At the DFT (r2SCAN) level, FrInS$_2$ (C2/c) shows an E$_{form}$ of -1.1 eV per atom.
At the DFT (LDA) level, CsCl-type ruthenium aluminide shows an average volume per atom of 13 Å^3/atom. Measurements on it find a volume of 13.39 Å³/atom (diffraction).
At the hybrid DFT (HSE06) level, Fr$_2$AuCl$_5$ (P4/mmm) (on the lattice of Fr2CuCl5) shows a N(E) within ~0.2 eV of E$_F$ of 0.370 states/eV per atom.
According to PBEsol+D3(BJ), La3AlO (Pm-3m) (remark: without LO-TO splitting) has a highest optical phonon frequency at Γ of 399 1/cm.